Computed values

formula	symmetry	system	experiment	method	remark	result
lithium aluminum iodide (LiAlI4)	-	atomically thin sheet	-	r2SCAN+rVV10	-	ionization potential (IP) 6.29 eV
monoclinic Nb2Mo4IrPt intermetallic	Pm	-	-	DFT-r2SCAN	-	calculated band gap 0.00 eV
trigonal Ge7C	P3m1	(0001) in-plane biaxial strain of +1.6%	-	revTPSS	doubtful: the k-mesh, or the interpolation on it, may be too coarse	electronic DOS in a window of about ±0.2 eV centered on the Fermi energy 0.097 states/eV per atom
defect chalcopyrite ZnIn2Te4	-	at p = 1.5 GPa	ZnIn2Te4 (defect chalcopyrite, I-4) at ambient pressure: a = 6.122, c = 12.24 Å (298 K), density = 5.83 g/cm³	DFT-PBEsol	-	a 6.016 angstrom; unit-cell edge length c 12.10 angstrom; theoretical density 6.107 g/cm^3; mean nearest-neighbour (NN) spacing 2.671 angstrom; smallest first-neighbour distance of zinc 2.624 angstrom; maximum first-shell Zn–neighbour separation r_max 2.624 angstrom
ZrCr3N4	Cmmm	-	-	revPBE	-	largest local magnetic moment (spin contribution) 2.687 Bohr magnetons
cubic nickel manganese selenide (Ni6MnSe8)	Fm-3m	-	-	DFT-PBEsol	-	electronic DOS in a window of about ±0.4 eV centered on the Fermi energy 0.805 states/eV per atom; spin polarisation near the Fermi level -0.23 %; largest local magnetic moment (spin contribution) 3.059 Bohr magnetons
RhBi2	P21/c	-	a = 6.921, b = 6.795, c = 6.961 Å (on the paper's own axes), density = 11.86 g/cm³ (α, pycnometric)	DFT-PBEsol	-	a 6.910 angstrom; lattice constant b 6.819 angstrom; unit-cell edge length c 6.965 angstrom; theoretical density 11.88 g/cm^3; mean nearest-neighbour (NN) spacing 2.699 angstrom; conventional unit-cell parameter β 117.5 deg
hexagonal tantalum tungsten selenide (TaWSe4)	P-6m2	-	-	PBE+D3(BJ)	-	electronic DOS in a window of about ±0.2 eV centered on the Fermi energy 0.436 states/eV per atom
sulvanite Cu3NbSe4	P-43m	-	smallest direct gap = 2.45 eV (powder, optical absorption)	DFT-r2SCAN	-	calculated smallest direct gap 1.982 eV
D023 MnPd3	I4/mmm	-	-	LAK	doubtful: it includes the strain energy of another functional's geometry	E_f -0.32 eV per atom
trigonal CoNiIn intermetallic	P3m1	+3% equibiaxial strain in (0001), other strain components zero	-	DFT-PBEsol	-	electronic DOS in a window of about ±0.2 eV centered on the Fermi energy 1.101 states/eV per atom; spin polarisation near the Fermi level -52.10 %; largest local magnetic moment (spin contribution) 1.143 Bohr magnetons; strain energy per atom 25.99 meV per atom; ⟨σ∥⟩ (tension positive) 9.902 GPa
hexagonal tungsten niobium sulfide (W3NbS8)	P-6m2	(0001) in-plane biaxial strain of +3%	-	DFT-PBE	doubtful	electronic DOS in a window of about ±0.4 eV centered on the Fermi energy 0.191 states/eV per atom
rhombohedral Hf2Ti2C3N	R3m	uniaxial strain ε = -1.6% along [1-100]	-	PET-OMAD-S (machine-learned potential)	-	average volume per atom 10.8 Å3/atom
MgSn3O4	Pmm2	-	-	DFT-PBEsol	-	harmonic average of the effective mass of holes over crystal directions 0.605 m₀
BSb	Pm-3m	-	-	DFT-PBEsol	-	calculated band gap 0.00 eV
WMoSe3Te	-	atomically thin sheet	-	DFT-PBE	-	calculated band gap 1.40 eV
tetrataenite (NiFe)	-	uniaxial strain ε = +1% along [100]	unstrained NiFe (P4/mmm): volume = 11.49 Å³/atom (diffraction)	optB88-vdW	-	average volume per atom 11.2 Å3/atom
TiS2	Fm-3m	at 4 GPa	-	DFT (LDA)	doubtful: it includes the strain energy of another functional's geometry	enthalpy relative to the P42/nmc phase 71.47 meV per atom
GeS	-	sheet	-	DFT-PBE	-	harmonic average of the effective mass of holes over crystal directions 0.391 m₀
tetragonal barium strontium titanium oxide (BaSrTi2O6)	P4mm	-	-	rigid-ion Morse (force field)	doubtful	average volume per atom 12.4 Å3/atom
tetragonal hafnium zirconium nitride (HfZrN2)	P4/mmm	-	-	DFT-PBE	-	lowest zone-centre optic mode frequency (negative when imaginary) 171.4 1/cm
NaBH4	P42/nmc	started as P42/nmc	-	HSE06@PBE	-	calculated band gap 7.42 eV
PbGe3Se4	Cm	-	-	DFT-PBEsol	-	average volume per atom 23.7 Å3/atom
Cu5NiSn2	Pm	+1.6% uniaxial strain along [001], other dimensions held	-	DFT-PBEsol	-	mean nearest-neighbour (NN) spacing 2.587 angstrom; smallest first-neighbour distance of copper 2.555 angstrom; maximum first-shell Cu–neighbour separation r_max 2.899 angstrom